Simulation summary

We ran LDA on orthorhombic PbNi2O3 (Cmmm) (at 2 GPa) and found that its magnetization M is 0.1 μB per atom.

We ran GGA-PBE on GeS (R3m) (-0.75% biaxial strain in the (0001) plane) and found that its strain-induced change in total energy is 0.704 meV per atom and its mean in-plane normal stress in the tension-positive convention is -0.718 GPa.

When Ba2FeTaO6 (P4/mmm) (-3% biaxial strain in the (001) plane) is calculated with GGA-PBE (remark: not the ground state), the atomic volume is 14 Å³/atom.

When gray tin (elemental tin) (at 2 GPa) is calculated with r2SCAN+D3(BJ), the atomic volume is 33 Å³/atom. As measured, Sn (Fd-3m) at ambient pressure has a volume of 34.19 Å³/atom (diffraction).

We ran r²SCAN on Ga (I-43d) (-1.6% uniaxial strain along [111]) and found that its density of states N(E) averaged over approximately E_F ± 0.2 eV is 0.369 states/eV per atom, its strain-induced change in total energy is -0.157 meV per atom and its uniaxial stress (+ tensile, − compressive) is -0.320 GPa.

When trigonal PdS2 (palladium disulfide) (P-3m1) (at 3 GPa) is calculated with GGA-PBEsol, the atomic volume is 16 Å³/atom. As measured, PdS2 (Pbca) at ambient pressure has a volume of 18.99 Å³/atom (diffraction).

We ran GW (G0W0@PBE) on cubic barium metatitanate (Pm-3m) and found that its computed band gap E_g is 3.0 eV. Experiment gives it a band gap of 3.41 eV (thermal gap from high-temperature equilibrium conductivity (above 600 C), conductivity minimum vs PO2).

When ScTaAl2As2 (F222) is calculated with PBE+SOC, the density of states N(E) averaged over approximately E_F ± 0.2 eV is 0.436 states/eV per atom.